DFT results

When Fe4 Rh1 Ti5 (P4/mmm) is calculated with PBEsol, the transverse sound velocity vt of the polycrystalline aggregate is 3.342 km s⁻¹ and the θD from the mean sound velocity is 476.5 K. When Fe1 Mn1 Si2 Y1 (F222) (at 6 GPa) is calculated with PBEsol, the first-shell Fe bond distance (max.) is 2.272 Å and the ΔV/V is -3.611 %. When Bi1 O4 Sc7 Se8 (I4mm) is calculated with PBEsol, the average volume per atom is 19.2 Å^3/atom. We ran PBEsol on Mg6 S8 Ti1 (Fm-3m) and found that its photon energy at which the absorption coefficient reaches 10 μm⁻¹ is 1.435 eV, its reflectance (589 nm) is 20.84 %, its n at 589 nm is 2.661, its extinction coefficient at 589 nm is 0.208, its n at 193 nm is 2.767 and its extinction coefficient at 193 nm is 2.170. We ran LDA on Cl2 F1 I1 (P-1) (remark: doubtful) and found that its hole eff. mass (directional harmonic avg.) is 6.136 m_e. We ran PBEsol on CsRbNiI5 (Imm2) and found that its heat of formation is -1.01 eV per atom. When Ag4 Bi3 O4 S4 Sb1 (I4mm) is calculated with PBEsol, the average electron effective mass is 0.24 m_e. We ran PBEsol+DMFT on Ag2 Co2 Se6 Ti1 (P-31m) and found that its maximum long-time d-shell magnetic moment in the paramagnetic phase is 0.072 μ_B and its maximum equal-time d-shell moment is 1.475 μ_B. We ran EAM (force field) on Co4PdPt (Cm) and found that its wavenumber of the lowest-lying optical phonon at the Brillouin zone centre (negative if imaginary) is 95.45 cm⁻¹. When In6GaP2Sb5 (R3m) is calculated with PET-OMat-S (machine-learned potential), the average volume per atom is 32.8 Å^3/atom. When ordered CsRbAuP0.5As0.5 (Pm) is calculated with HSE06, the theoretical VBM–CBM gap is 1.43 eV. When Mg2Zn3S4Se (Imm2) is calculated with LDA, the average electron effective mass is 0.18 m_e. We ran PET-MAD-S 1.6 (machine-learned potential) on As1 C2 Se1 Y4 (P2/m) and found that its average volume per atom is 20.2 Å^3/atom. When a sheet of AgF is calculated with LDA, the WF is 7.32 eV. We ran SevenNet-0 (machine-learned potential) on Ag2 Cu1 In2 Ni1 (P3m1) and found that its average volume per atom is 17.0 Å^3/atom. We ran LDA on Cd1 S1 (R3m) (at 3 GPa) and found that its theoretical lowest direct bandgap is 0.977 eV. Experiment gives Cd1 S1 (wurtzite, P63mc) at ambient pressure a band gap of 2.45 eV (direct). When Cl4 Sb4 Se3 Te1 (P3m1) is calculated with HSE06+D3, the average volume per atom is 30.1 Å^3/atom. We ran HSE06+D3 on C2 I4 O2 Pt2 (C2/c) (at 4 GPa) and found that its theoretical lowest direct bandgap is 2.381 eV. We ran PBEsol+U+SOC on Al3 Cu1 P2 S2 (P-4m2) (on the lattice of CuAl3P2Se2) and found that its theoretical VBM–CBM gap is 1.85 eV. We ran HSE06 on Bi1 Ca1 N1 Sr2 (P4/mmm) and found that its theoretical VBM–CBM gap is 0.61 eV. When B1 C1 Fe1 Hf1 (P4/nmm) (+4.5% biaxial strain in the (001) plane) is calculated with r²SCAN (remark: not the ground state), the density of states N(E) averaged over approximately EF ± 0.2 eV is 0.431 states/eV per atom, the spin polarisation in the vicinity of the Fermi level is -21.46 % and the largest local magnetic moment (spin contribution) is 2.000 μ_B. We ran PBEsol on Cu3 Ir1 Ta4 (Pmmm) and found that its density of states N(E) averaged over approximately EF ± 0.2 eV is 0.735 states/eV per atom. We ran r²SCAN on Sr2Ge3Se8 (C2/m) (at 4 GPa) and found that its average volume per atom is 25.1 Å^3/atom. We ran HSE06 on ordered AlP0.4As0.2Sb0.4 (P1) and found that its heat of formation is -0.49 eV per atom. We ran PBEsol on Ca2 O8 Sn1 Ti2 (C2/m) (+1.5% uniaxial strain along [001]) (remark: doubtful) and found that its average electron effective mass is 2.03 m_e. When orthorhombic TaNi3 (-2% uniaxial strain along [100]) is calculated with EAM (force field), the average volume per atom is 11.8 Å^3/atom. In the lab, unstrained TaNi3 (Pmmn) shows a volume of 12.22 Å³/atom (diffraction). When Al3 Co1 Hf2 (P63/mmc) is calculated with HSE06 (remark: doubtful), the average volume per atom is 16.6 Å^3/atom. We ran PET-OMat-S (machine-learned potential) on Mg4NiRhRu2Sb4 (I222) and found that its bulk modulus B0 is 83 GPa. We ran EAM (force field) on Ag5 Pt3 (Cmmm) and found that its wavenumber of the lowest-lying optical phonon at the Brillouin zone centre (negative if imaginary) is 63.81 cm⁻¹. When ordered ZrSnS2.5Se1.5 (P3m1) (at 2 GPa) is calculated with HSE06+D3, the unit-cell parameter a is 3.671 Å, the unit cell dimension c is 23.32 Å, the ρ is 4.984 g/cm^3, the avg. NN distance rNN is 2.579 Å, the minimum first-shell distance around Se is 2.651 Å and the first-shell Se bond distance (max.) is 2.670 Å. We ran rVV10 on NaLa2O3H (Immm) and found that its hole eff. mass (directional harmonic avg.) is 2.551 m_e. When AuCu3-type UPb3 (Pm-3m) is calculated with HSE06, the density of states N(E) averaged over approximately EF ± 0.4 eV is 0.809 states/eV per atom and the largest local magnetic moment (spin contribution) is 2.716 μ_B. As measured, it has an ordered moment of 1.7 μB (AuCu3 type, for U, neutron diffraction or Mössbauer).